Simulation summary

With PBE+D3(BJ), we obtain for rhombohedral ordered InSe0.5S0.5 [R3m] (+1.5% (0001) biaxial strain) an atomic volume of 28.2 Å3/atom.
Calculations on trigonal ordered MoS1.5Te0.5 [P3m1] (+1% strain along the [11-20] axis, no transverse cell relaxation) with GLLB-SC yield a computed smallest valence-to-conduction band gap at the same k-point of 0.691 eV.
With GW (G₀W₀@PBE), we obtain for trigonal calcium magnesium nitride [P-3m1] a computed smallest valence-to-conduction band gap at the same k-point of 2.966 eV. As measured, CaMg2N2 (P-3m1) has a band gap of 3.25 eV (powder, optical reflectance).
With PBE, we obtain for trigonal MoS2Se2Sn [P3m1] (remark: doubtful) an electronic DOS in a window of about ±0.2 eV centered on the Fermi energy of 0.221 states/eV per atom.
With LDA, we obtain for tetragonal As3Ca2In3 [P4mm] (+0.5% [110] uniaxial strain) an electronic DOS in a window of about ±0.2 eV centered on the Fermi energy of 0.282 states/eV per atom.
Calculations on orthorhombic Nb2Se8TaV [Cmmm] with HSE06 yield a maximum atom-resolved spin moment of 2.110 Bohr magnetons.
With r2SCAN, we obtain for cubic rubidium hexachlorostannate [Fm-3m] (lattice fixed to that of K2SnCl6) a computed smallest valence-to-conduction band gap at the same k-point of 2.817 eV. When unstrained Rb2SnCl6 (Fm-3m) is measured, the optical gap is 4.42 eV (powder, diffuse reflectance).
Calculations on monoclinic ordered K1.5Na1.5Cu3As2 [Cm] (-2.25% biaxial strain parallel to (001), zero out-of-plane strain) with PBE+D3 yield a computed smallest valence-to-conduction band gap at the same k-point of 0.626 eV.